First-principles data

1. orthorhombic Ag2ClBr in Imma, no. 74: GFN1-xTB (tight binding) calculated largest E_g near the Fermi energy 1.640 eV, calculated HOMO-LUMO gap 1.640 eV
2. rhombohedral SnGe2N4 in R3m, no. 160, germanium-site aluminum (4-fold site), 1 in every 8 substituted: GGA-PBEsol calculated largest E_g near the Fermi energy 1.392 eV, calculated HOMO-LUMO gap 0.000 eV
3. Nowotny–Juza lithium zinc phosphide: HSEsol calculated largest E_g near the Fermi energy 1.820 eV, calculated HOMO-LUMO gap 1.820 eV; vs expt.: band gap 2.04 eV (direct)
4. rhombohedral Al3GaCdZnO8 in R3m, no. 160: HSE06@PBE calculated largest E_g near the Fermi energy 4.557 eV, calculated HOMO-LUMO gap 4.557 eV
5. Mg2CdZnO4 in P4/mmm, neutral O vacancy (next to 2 Cd and 4 Mg), 32-atom cell: HSE03 calculated largest E_g near the Fermi energy 2.165 eV, calculated HOMO-LUMO gap 2.165 eV
6. Sc2Ga2SiO8 in C2/m, neutral Li interstitial, 39-atom cell: optB86b-vdW calculated largest E_g near the Fermi energy 3.552 eV, calculated HOMO-LUMO gap 0.000 eV
7. cristobalite-type boron phosphate in I-4, no. 82, neutral missing phosphorus atom, 30-atom supercell: PW91 calculated largest E_g near the Fermi energy 4.454 eV, calculated HOMO-LUMO gap 0.000 eV
8. Mo2STe3 in P3m1, neutral Mo vacancy (next to 6 Te), 24-atom cell: PBEsol0 calculated largest E_g near the Fermi energy 0.891 eV, calculated HOMO-LUMO gap 0.891 eV
9. Mo4S5Se3 in P3m1: GFN1-xTB (tight binding) (remark: doubtful: it relaxed to a cell whose proportions differ from the given one's by over 8%) calculated largest E_g near the Fermi energy 0.475 eV, calculated HOMO-LUMO gap 0.475 eV
10. SnSiC2 in P3m1, neutral Sn vacancy (site 3 of 3), 36-atom cell: HSE06 (remark: doubtful: the moment doesn't fit the electron count, so bands are partly filled on this k-mesh) calculated largest E_g near the Fermi energy 0.517 eV, calculated HOMO-LUMO gap 0.000 eV, net spin magnetisation per cell 2.444 Bohr magnetons, largest on-site spin moment 0.403 Bohr magnetons
11. rhombohedral NbTaLi2O6 in R3, no. 146: PBE0 calculated largest E_g near the Fermi energy 5.760 eV, calculated HOMO-LUMO gap 5.760 eV
12. 2H-tungsten disulphide, ε_biaxial = +4.5%, strain plane (0001): optB88-vdW calculated largest E_g near the Fermi energy 0.406 eV, calculated HOMO-LUMO gap 0.406 eV; vs expt.: unstrained WS2 (P63/mmc): band gap 1.38 eV
13. trigonal Zn5MgO6 in P3m1, no. 156, neutral missing oxygen atom (site 6 of 6), 36-atom supercell: GGA-PBE calculated largest E_g near the Fermi energy 0.581 eV, calculated HOMO-LUMO gap 0.581 eV
14. tetragonal PbLi2GeSe4 in I-4, no. 82, lead-site antimony, 1 in every 4 substituted: GGA-PBEsol calculated largest E_g near the Fermi energy 0.398 eV, calculated HOMO-LUMO gap 0.000 eV
15. GaAlSb2 in R3m, Zn substituting for Al, 1 in 7: GGA-PBEsol calculated largest E_g near the Fermi energy 0.304 eV, calculated HOMO-LUMO gap 0.000 eV
16. trigonal Al2Ga3InN6 in P3m1, no. 156: GGA-PBE calculated largest E_g near the Fermi energy 1.074 eV, calculated HOMO-LUMO gap 1.074 eV
17. trigonal Mo2SSeTe2 in P3m1, no. 156: HSE06@PBE calculated largest E_g near the Fermi energy 0.943 eV, calculated HOMO-LUMO gap 0.943 eV
18. Si (silicon), neutral hydrogen at an interstitial site, 32-atom supercell: PW91 calculated largest E_g near the Fermi energy 0.342 eV, calculated HOMO-LUMO gap 0.000 eV; vs expt.: undoped Si (adamantine, Fd-3m): band gap 1.12 eV (300 K)
19. monoclinic AlInY6N8 in C2/m, no. 12: WC calculated largest E_g near the Fermi energy 0.611 eV, calculated HOMO-LUMO gap 0.611 eV
20. YScTa2O8 in P2, neutral O vacancy (next to 1 Sc, 1 Ta and 1 Y), 24-atom cell: GGA-PBE calculated largest E_g near the Fermi energy 2.928 eV, calculated HOMO-LUMO gap 0.828 eV
21. trigonal Mg2SrN2 in P-3m1, no. 164, magnesium-site antimony, x_Sb = 12.5%: HSE06 calculated largest E_g near the Fermi energy 0.215 eV, calculated HOMO-LUMO gap 0.000 eV
22. α-silicon nitride, neutral native silicon interstitial, 28-atom supercell: HSE06@PBE calculated largest E_g near the Fermi energy 2.163 eV, calculated HOMO-LUMO gap 1.726 eV; vs expt.: undoped Si3N4 (P31c): optical gap 5.6 eV (powder, diffuse reflectance edge)
23. monoclinic Sb2SSeI2 in P21/m, no. 11, neutral selenium-on-sulfur antisite defect, 24-atom supercell: HSE06@PBE calculated largest E_g near the Fermi energy 1.981 eV, calculated HOMO-LUMO gap 1.981 eV
24. cubic cadmium(II) fluoride: HSE06 calculated largest E_g near the Fermi energy 4.970 eV, calculated HOMO-LUMO gap 4.970 eV; vs expt.: band gap 8.0 eV (approximate)